DFT results

c-Zr3N4 in I-43d, on the r2SCAN structure
functional: an optimally tuned hybrid with spin-orbit coupling
calculated energy gap: 1.3 eV
experimental value: band gap = 1.6 eV (cubic Th3P4 type, direct; spectroscopy combined with theory, soft X-ray spectroscopy)

zircon-type yttrium chromate(V)
functional: revTPSS
spin moment of chromium: 0.76 μ_B

bcc chromium
functional: r2SCAN0
average volume per atom: 15 Å3/atom
experimental value: volume = 11.99 Å³/atom (diffraction)

cubic double perovskite strontium aluminum niobate
functional: DFT (PBEsol)
remark: of the electrons alone, at long wavelengths
index of refraction: 2.15
birefringence Δn: 0.000

palladium thiophosphate in P3̄m1
functional: B3LYP
unit cell dimension a: 7.451 Å
unit-cell edge length c: 7.995 Å
experimental value: a = 6.836, c = 7.239 Å (trigonal, single crystal)

CsYTe3O8 in R-3
functional: revTPSS
unit cell dimension a: 7.329 Å
unit-cell edge length c: 29.170 Å
experimental value: a = 7.377, c = 28.933 Å (298 K, diffraction)

chalcopyrite MgSiP2 in I-42d, on the r2SCAN structure
functional: QSGW with the vertex
calculated smallest valence-to-conduction band separation at the same k-point: 2.38 eV
experimental value: band gap = 2.34 eV (chalcopyrite, UV-vis-NIR transmittance)

tetragonal tungsten disilicide
functional: AM05
bulk modulus K: 240 GPa
experimental value: bulk modulus = 222 GPa

CdCl2-type CoCl2 in R-3m
functional: DFT (PBEsol)
ΔEf: -0.6 eV atom⁻¹
experimental value: formation enthalpy = -326 kJ/mol (298 K)

SrMg₃SiN₄ in I4₁/a
functional: DFT (r2SCAN)
ΔEf: -1.2 eV atom⁻¹

rhombohedral nickel subsulfide
functional: vdW-DF3-opt2
unit cell dimension a: 5.694 Å
unit-cell edge length c: 7.054 Å
experimental value: a = 5.73 Å (α (low temperature, hR5))

neodymium zirconate in Fd3̄m
functional: vdW-DF2
unit cell dimension a: 10.933 Å
experimental value: a = 10.66 Å (pyrochlore, single crystal, 6 K, neutron diffraction)

Be₃Mn₄Si₃O₁₂S in P4̄3n
functional: rVV10
spin moment of manganese: 3.91 μ_B

Ba₂BiInSe₅ in Cmc2₁, structure relaxed with r2SCAN+rVV10
functional: DD-RSH-CAM with spin-orbit coupling
calculated smallest valence-to-conduction band separation at the same k-point: 2.22 eV

CaZn₂ in Imma
functional: HSE06+D3
elastic tensor component C33: 77.1 GPa
elastic tensor component C44: 24.2 GPa
elastic tensor component C66: 21.4 GPa

natisite-type Li₂TiGeO₅
functional: DFT (PBEsol)
average volume per atom: 11 Å3/atom

double perovskite cesium sodium iron chloride
functional: HSEsol
unit cell dimension a: 10.254 Å
experimental value: a = 10.278 Å (30 K, neutron powder diffraction)

Cu4O3 in I41/amd
functional: hybrid DFT (HSE06)
ΔEf: -0.6 eV atom⁻¹

SrIn2O4 in Pnma
functional: DFT (r2SCAN)
ΔEf: -2.2 eV atom⁻¹

yttrium tritelluride in Cmcm
functional: DFT (r2SCAN)
unit cell dimension a: 4.331 Å
lattice parameter b: 26.308 Å
unit-cell edge length c: 4.334 Å

dichromium nitride in P3̄1m
functional: r2SCAN+rVV10
unit cell dimension a: 4.833 Å
unit-cell edge length c: 4.521 Å
experimental value: a = 4.752, c = 4.429 Å

siderite (iron carbonate)
functional: PET-OMat, Reuss's bound at 300 K, on a structure that the potential relaxed and DFT didn't
bulk modulus K: 100 GPa
experimental value: bulk modulus = 117 GPa

orthorhombic strontium hafnate in Pnma
functional: PBE+D3
unit cell dimension a: 5.811 Å
lattice parameter b: 8.175 Å
unit-cell edge length c: 5.771 Å
experimental value: a = 4.069 Å (perovskite, on the paper's own axes)

rock salt calcium oxide in Fm3̄m
functional: PBE+D3
elastic tensor component C33: 226 GPa
elastic tensor component C44: 75.8 GPa
elastic tensor component C66: 75.8 GPa
experimental value: C44 = 81 GPa (NaCl type, single crystal, 298 K, adiabatic)

RbBa₂P₅O₁₅ in Pc
functional: HSE06+D3
ΔEf: -2.6 eV atom⁻¹

HoIr in Pm3̄m
functional: rev-vdW-DF2
remark: 4f moments left out
magnetization M: 0.0 μ_B/atom

ZrS3 in P21/m
functional: PBE+D3
unit cell dimension a: 5.085 Å
lattice parameter b: 3.609 Å
unit-cell edge length c: 8.899 Å
interaxial angle β: 97.04 °
experimental value: a = 5.124, b = 3.624, c = 8.98 Å (diffraction, on the paper's own axes)

monazite-type lead chromate
functional: RPBE
remark: it relaxed far from the starting structure
unit cell dimension a: 7.093 Å
lattice parameter b: 8.353 Å
unit-cell edge length c: 8.846 Å
interaxial angle β: 126.51 °
experimental value: b = 7.434 Å (290 K, time-of-flight neutron powder diffraction, on the paper's own axes)

rock salt strontium oxide in Fm3̄m
functional: HSEsol
remark: of the electrons alone, at long wavelengths
index of refraction: 1.85
birefringence Δn: 0.000
experimental value: refractive index = 1.88 (rock-salt, at 535 nm)

BaCoF4 in Cmc21
functional: revPBE
static εr: 15

perovskite potassium copper fluoride in I4/mcm
functional: r2SCAN0
average volume per atom: 13 Å3/atom
experimental value: volume = 13.48 Å³/atom (diffraction)

barite-type potassium perchlorate
functional: B3LYP
static εr: 7
experimental value: static permittivity = 5.9 (orthorhombic)